PBEsol predicts that tetragonal Hf2Mo2CN3 (P4/mmm, #123) has a volume of 11 Å³ per atom. TM gives rhombohedral BiFeO3 (R3c) a magnetic moment of 0.0 Bohr magnetons per atom. When BiFeO3 (perovskite) is measured, the saturation moment per atom is 0.01 μB (in a saturating field, 5 K, weak ferromagnetism of canted antiferromagnet, epitaxial film, SQUID magnetometry). r2SCAN+SOC predicts that orthorhombic Ba3SrZnCd (Amm2, #38) has a near-Fermi-level density of states (DOS, window half-width ≈ 0.4 eV) of 0.925 states/eV per atom and an energy of mixing ΔE_mix (reference states: Ba4ZnCd and Sr4ZnCd, both in space group Cmmm) of 2.042 meV/atom. r2SCAN predicts that RbLi2AsBr6 (R-3) has a density ρ of 3.329 g/cm^3, a ⟨d_NN⟩ of 2.751 Å, a length of lattice vector a of 6.771 Å, a c of 24.64 Å and a mean bond length between the As site and its 6 nearest neighbours of 2.663 Å. SCAN predicts that hexagonal NbNi3 (P6_3/mmc, #194) has a volume of 12 Å³ per atom. Experiment gives NbNi3 (Pmmn) a volume of 12.32 Å³/atom (diffraction). GFN1-xTB (tight binding) predicts that InGa4P2As3 (R3m) (+2.4% biaxial strain in the (0001) plane) has a volume of 24 Å³ per atom. rVV10 gives MoSnO2 (C2/m) a formation enthalpy of -1.3 eV per atom. HSE06 gives In4AlAs3Sb2 (R3m) (-0.75% biaxial strain in the (0001) plane) a calculated energy band gap of 0.0 eV.